Sn2SSe3 (No. 7), 2D slab, layer count 2; DFT (LDA); computed E_g: 0.72 eV
In2GeSiO7 (Cm), Mg substituting for In, 16.7% Mg; DFT-PBEsol; net μ_spin per cell: 0.999 Bohr magnetons; max. atomic spin moment m_s: 0.248 Bohr magnetons
LaBiPb2 (P4/mmm); DFT-r2SCAN (remark: doubtful: the cell and its end members may not have kept one structure); mixing enthalpy with respect to Pm-3m LaPb3 and Pm-3m LaBi3: 5.778 meV per atom
GeBiInTe4 (No. 160), 2D slab, 1L; rVV10; mean NN distance: 3.024 Å; thickness d from the bottommost to the topmost atom: 10.90 Å; lattice parameter a: 4.362 Å
SnPbGe2 (No. 160), (11-20) face, 8.9 Å thick film; DFT-PBE; vacuum work function: 4.24 eV
ZnGeN2 (R3m); DFT-PBEsol; ΔH_f: -0.14 eV/atom
SnHfGe2 (No. 160), (11-20) face, 8.7 Å thick film; DFT-PBE (remark: doubtful: the cells may differ in a second way, such as a distortion that only some of them made, so their differences needn't come from the stated change); mean NN distance: 2.744 Å; slab thickness between the outermost nuclei: 5.391 Å; smallest interatomic separation: 2.639 Å
ScAuGe (No. 186), (11-20) face, 6.5 Å thick film; DFT-PBE; computed E_g: 0.00 eV
CoCu (P-6m2), (11-20) surface, 4.9 Å film; PW91; surface energy per unit area: 2.31 J/m2
HZO (No. 12), neutral v_Hf, periodic cell with 36 atoms; DFT-HSE06; computed maximum bandgap in the neighbourhood of the Fermi energy: 2.983 eV; computed HOMO-LUMO gap: 0.000 eV; net μ_spin per cell: 4 Bohr magnetons; max. atomic spin moment m_s: 0.724 Bohr magnetons
Cu2Sb-type manganese aluminum germanide; DFT-PBEsol; volume per atom: 14.4 Å³ per atom; vs lab value: volume 15.15 Å³/atom (diffraction)
Hf4PtCd (No. 12), (100) face, 17.3 Å thick film; DFT-PBEsol; DOS within ~0.2 eV of E_F: 0.995 states/eV per atom